perovskite barium stannate, neutral Sn vacancy defect, 40-atom cell, μ_i = μ_i(pure element) by RPBE (remark: doubtful: it includes the strain energy of another functional's geometry) → energy of formation 9.4 eV
trigonal ordered Ge0.625Si0.375 [P3m1, no. 156], Sb substitutional on Ge (site 4 of 10), dopant: Sb, 3.33% by LDA → calculated energy gap between occupied and unoccupied states 0.000 eV
sinoite (disilicon dinitride oxide) by PBE → calculated VBM–CBM gap 4.9 eV
Al6PAs3Sb2 [P1], Ge substituting for As (site 3 of 3), 1 in 6 by PBE → unit-cell parameter a 4.127 Å, cell length b 7.126 Å, unit cell dimension c 11.08 Å, avg. dopant–NN distance (4 neighbors) 2.453 Å, change in cell volume per atom 0.032 %
tetragonal ordered Sc0.5In0.5N(0 0 1) surface [I4_1/amd, no. 141], 6.8 Å thin film by LDA → surface formation energy 1.2 J/m2
R-niobium pentoxide(1 1 0) surface [C2/m, no. 12], 11.0 Å thin film by r2SCAN → surface formation energy 0.7 J/m2
B2 PdMn by PBEsol (remark: not the ground state) → atomic volume 14 Å^3/atom [lab value: volume 15.63 Å³/atom (diffraction)]
tetragonal GdLiOS [P4/nmm, no. 129], biaxially strained by -0.5% in the ordered crystal's own (001) plane by PBE → largest local spin magnetic moment μ_spin 6.770 Bohr magnetons
tetragonal ordered Hf0.5Ti0.5O2 [I-4m2, no. 119], N substitutional on O (next to 2 Hf and 1 Ti), on 1 of 20 sublattice sites by PBE → substitution energy 5.5 eV
orthorhombic Ni2Pt(1 0 0) surface [Immm, no. 71], 6.7 Å thin film by PBEsol → net magnetization 0.6 μ_B/atom
monoclinic PdNi3Ir4Ge3Si5 [Pm, no. 6] by PET-OMat-S (machine-learned potential) → Voigt–Reuss–Hill shear modulus 67.60 GPa, E_VRH 178.8 GPa, highest Gamma-point phonon wavenumber of the calculated cell 419.5 cm^-1, ΔH_mix relative to Ir4Ni4Ge3Si5 (Pm) and Ir4Pd4Ge3Si5 (Pm) 6.596 meV per atom
tetragonal ordered Sc0.6In0.2Al0.2N [I4mm, no. 107] by LDA → atomic volume 11 Å^3/atom
orthorhombic Ni3PtGe2Si2 [Amm2, no. 38], Co substitutional on Ni (10-fold site), on 1 of 12 sublattice sites by PBE → unit-cell parameter a 3.392 Å, cell length b 6.436 Å, unit cell dimension c 9.767 Å, avg. dopant–NN distance (10 neighbors) 2.601 Å, change in cell volume per atom -0.322 %
orthorhombic In2ScN3 [Cmc2_1, no. 36] by PBE → atomic volume 15 Å^3/atom
Al4PN3, sheet by LDA (remark: doubtful: it includes the strain energy of another functional's geometry) → E_mix (reference: AlN and AlP sheets of the same type) 174.9 meV per atom
monoclinic Al3PAsSb(0 1 0) surface [Cm, no. 8], 8.2 Å thin film by HSE06@PBE → ionization potential 5.7 eV
triclinic Ge2BiSbTe5 [P1, no. 1], neutral Sb vacancy defect (site 2 of 2), 36-atom cell, μ_i = μ_i(pure element) by r2SCAN+SOC (remark: doubtful: it includes the strain energy of another functional's geometry) → energy of formation 0.6 eV
orthorhombic silver aluminum selenide [I2_12_12_1, no. 24], Cd substitutional on Ag, (100)-oriented, in-plane biaxial strain of -1.5%, 1 of 8 sites doped by PBE → unit-cell parameter a 5.938 Å, cell length b 6.225 Å, unit cell dimension c 10.96 Å, avg. dopant–NN distance (4 neighbors) 2.737 Å, change in cell volume per atom 1.333 %
orthorhombic PdK2As2 [Cmcm, no. 63] by HSE06 → calculated minimum direct energy gap 1.557 eV
trigonal ordered WS1.5Se0.5 [P-3m1, no. 164], F substitutional on S (site 2 of 3), dopant: F, 5.56% by PBE+D3(BJ) (remark: doubtful) → total spin moment per cell 0.465 Bohr magnetons, largest local spin magnetic moment μ_spin 0.090 Bohr magnetons
hexagonal ReSTe [P6_3mc, no. 186], nanosheet, 1-layer-thick film by PBE+D3(BJ) → ΔH_f 0.0 eV atom⁻¹
CuAu-I-type MnPt(1 0 1) surface, 8.9 Å thin film by r2SCAN (remark: not the ground state) → avg. NN distance r_NN 2.657 Å, geometric slab thickness excluding atomic radii 6.918 Å, minimum interatomic distance 2.608 Å
rhombohedral yttrium orthoaluminate(11-20) surface [R-3c, no. 167], 10.5 Å thin film by r2SCAN → ionization potential 6.8 eV
wurtzite zinc selenide(11-20) surface, 7.9 Å thin film by HSE06@PBE → ionization potential 6.5 eV [lab value: ZnSe (F-43m): ionisation energy 6.82 eV (vacuum-cleaved surface)]